DFT results

inverse spinel MgGa$_2$O$_4$ (Imma, orthorhombic), neutral Ga antisite on the Mg site, 28-atom supercell by PBEsol => computed largest E$_g$ near the Fermi energy 2.421 eV, computed energy gap between occupied and unoccupied states 0.000 eV
TiNb$_2$Mo$_2$N$_5$ (P3m1, trigonal), neutral Ti antisite on the Mo site (site 1 of 2), 40-atom supercell, referenced to the pure elements by r2SCAN (remark: doubtful: it includes the strain energy of another functional's geometry) => E$_{form}$ -3.68 eV
InAlO$_3$ (P6$_3$/mmc, hexagonal), neutral In antisite on the Al site, 30-atom supercell by HSE06 => computed largest E$_g$ near the Fermi energy 3.941 eV, computed energy gap between occupied and unoccupied states 3.941 eV
rutile TiO$_2$, (110)-oriented surface, film 6.5 angstroms in thickness by r2SCANh => E$_{vac}$ − E$_{VBM}$ 8.39 eV [expt.: ionisation energy = 8.2 eV ((110) face)]
tetradymite-type Bi$_2$Se$_2$Te, freestanding sheet, 2-layer by r2SCAN+rVV10 => computed direct band gap 0.973 eV [expt.: bulk Bi2Se2Te (alloy, R-3m): band gap = 0.25 eV (ARPES at 10-80 K)]
AgInTe$_2$ (R3m, rhombohedral), neutral Te vacancy (next to 3 Ag and 1 In), 28-atom supercell by PBE => mean outward NN displacement Δr around the defect 0.149 Å, largest host-atom relaxation distance 0.926 Å
NbTe4W (Cm, No. 8), 2D sheet, 2 layers by r2SCAN+rVV10 => computed E$_g$ 0.00 eV
MoGeSi (I4mm) by PBE (remark: doubtful: it includes the strain energy of another functional's geometry) => heat of formation -0.28 eV atom⁻¹
Cd$_3$SSe$_2$ (Cm, monoclinic) by r2SCAN+D4 => computed largest E$_g$ near the Fermi energy 1.197 eV, computed energy gap between occupied and unoccupied states 1.197 eV
chalcopyrite ZnGeP$_2$ (I$\bar{4}$2d, tetragonal) by PBEsol => computed largest E$_g$ near the Fermi energy 1.083 eV, computed energy gap between occupied and unoccupied states 1.083 eV [expt.: band gap = 2.0 eV (single crystal, absorption edge and electroreflectance)]
NiAs-type VP, (10$\bar{1}$0)-oriented surface, film 5.3 angstroms in thickness by WC (remark: doubtful: it includes the strain energy of another functional's geometry) => surface formation energy 1.82 J/m²
zinc-blende AlP (F-43m), (110) surface, 11.6 Å film by r2SCAN (remark: doubtful: it includes the strain energy of another functional's geometry) => surface formation energy 1.05 J/m²
Ta2F (Fmmm), C substituting for F, 1 in 12 by r2SCAN+D3(BJ)-ATM (remark: doubtful: it includes the strain energy of another functional's geometry) => energy of substitution 5.28 eV
α-WO$_3$ (P4/ncc, tetragonal), (100)-oriented surface, film 13.2 angstroms in thickness by PBEsol => average nearest-neighbor distance 1.806 Å, distance between the top and bottom atomic planes of the slab 13.27 Å, shortest interatomic distance 1.714 Å
PtNiGe$_2$ (P2$_1$/m, monoclinic), (010)-oriented surface, film 7.2 angstroms in thickness by PBEsol => D(E) averaged from about 0.2 eV below to about 0.2 eV above E$_F$ 0.516 states/eV per atom
Mo$_2$N (R$\bar{3}$m, rhombohedral), (10$\bar{1}$1)-oriented surface, film 12.2 angstroms in thickness by PBE (remark: doubtful: it includes the strain energy of another functional's geometry) => surface formation energy 2.26 J/m²